We ran r²SCAN on Pt3Au (space group Pm-3m) and found that its mean density of states in a window of roughly ±0.4 eV centred on E$_{F}$ is 0.970 states/eV per atom.
When Ga$_{4}$Sb$_{3}$Bi (space group Pmm2) is calculated with GGA-PBEsol, the ΔH$_{f}$ is -0.07 eV/atom.
We ran HSE on orthorhombic Cs4HFI2 (space group No. 65) and found that its calculated energy gap is 3.89 eV.
When the (11-20) face of yttrium scandium aluminum oxide Y$_{2}$ScAlO$_{6}$ (space group R-3) (10.9 Å thick film) is calculated with LDA, the ionisation energy is 6.36 eV.
When the Pt-Pd-Bi compound PtPd$_{2}$Bi$_{3}$ (space group R-3c) is calculated with GGA-PBEsol, the lowest q = 0 optical phonon frequency ν$_{opt}$ (minus sign if imaginary) is 52.16 cm-1.
When a freestanding sheet of graphite (carbon) (space group P6$_{3}$/mmc) (2 ML) is calculated with rev-vdW-DF2, the lowest q = 0 optical phonon frequency ν$_{opt}$ (minus sign if imaginary) is 33.20 cm-1.
When B3 aluminium phosphide(110) (11.7 Å thick film) is calculated with LDA (remark: doubtful: it includes the strain energy of another functional's geometry), the surface energy per unit area is 1.07 J/m^2.
We ran r²SCAN on the barium nickel bismuth oxide BaNi$_{2}$Bi$_{2}$O$_{8}$ (space group R-3) and found that its mean density of states in a window of roughly ±0.4 eV centred on E$_{F}$ is 0.322 states/eV per atom, its degree of spin polarisation around E$_{F}$ is 33.58 % and its largest local magnetic moment (spin contribution) is 0.989 μ_B.
We ran GGA-PBEsol on the magnesium indium aluminum oxide MgInAlO$_{4}$ (space group R3m) and found that its calculated energy gap is 2.57 eV.
When ZrHf$_{3}$Se$_{2}$S$_{2}$Te$_{4}$ (space group Cm) is calculated with PBE+D3(BJ), the cell volume per atom is 26.1 Å³/atom.
We ran GGA-PBE on W replacing Nb ($\mathrm{W_{Nb}}$) (site 2 of 3) in tantalum niobium vanadium nitride TaNb$_{3}$V$_{2}$N$_{6}$ (space group P3m1) (x_W = 16.7%) and found that its mean density of states in a window of roughly ±0.4 eV centred on E$_{F}$ is 0.223 states/eV per atom.
We ran GGA-PBEsol on α-tungsten(111) (4.6 Å thick film) (remark: doubtful) and found that its mean density of states in a window of roughly ±0.2 eV centred on E$_{F}$ is 0.587 states/eV per atom.
We ran GGA-PBE on a freestanding sheet of CdI2-type platinum diselenide (3 ML) and found that its work function is 4.65 eV.
When the (110) surface of TiGeSi (space group C2/c) (7.6 Å film) is calculated with GGA-PBE, the work function is 3.39 eV.
As measured, Cu3Pt (Pm-3m) has a formation enthalpy of -43.19 kJ/mol (powder, direct synthesis calorimetry). We ran GGA-PBE on L12 Cu$_{3}$Pt and found that its ΔH$_{f}$ is -0.14 eV/atom.
Experiment gives Al0.2Ga0.8As (alloy, F-43m) a band gap of 1.7 eV (film, host layers of quantum well solar cell). We ran MS2 on the (11-20) face of gallium aluminum arsenide Ga$_{4}$AlAs$_{5}$ (space group Cm) (8.1 Å thick film) and found that its calculated E$_{g}$^dir is 1.701 eV.